Mg2Cu (space group I4/mcm) by r²SCAN -> calculated band gap 0.00 eV [experimental value: Mg2Cu (Fddd): band gap 0 eV (metallic, no gap)]
CsCN (space group R3m) by HSE06 -> calculated band gap 6.24 eV
tetragonal CuAgBr2 (space group I-42d) by HSEsol -> calculated band gap 1.88 eV
orthorhombic AlMg2LiTe4 (space group Pmn21) by HSEsol -> calculated band gap 3.18 eV
orthorhombic NS2F6B (space group Imm2) by HSE06 -> calculated band gap 3.50 eV
MgBe3O4 (space group Pmn21) by r²SCAN -> calculated band gap 6.70 eV
monoclinic AgCaLiC4 (space group Cm) by HSE06 -> calculated band gap 3.04 eV
hexagonal Hg3AsSe4Br (space group P63mc) by HSEsol -> calculated band gap 1.95 eV [experimental value: band gap 2.1 eV (optical absorption)]
monoclinic Al2NaKS4 (space group P21) by an optimally tuned hybrid -> calculated band gap 5.87 eV
perovskite lanthanum lutetium oxide by HSE06 -> calculated band gap 6.37 eV [experimental value: optical gap 5.6 eV (perovskite)]
KMnBr3 (space group Pnma) by r2SCAN+U+rVV10 -> calculated band gap 3.66 eV
tetragonal Al2Ga2Pu (space group I4/mmm) by PBE -> calculated band gap 0.00 eV
cubic Laves phase Co2Hf by PBE -> calculated band gap 0.00 eV
tetragonal Sn2InLi (space group P42/ncm) by HSE06 -> calculated band gap 0.00 eV
Pb(IO3)2 (space group C2/c) by PBE -> calculated band gap 3.30 eV
cubic TiSrBaGeO6 (space group F-43m) by HSE06 -> calculated band gap 4.31 eV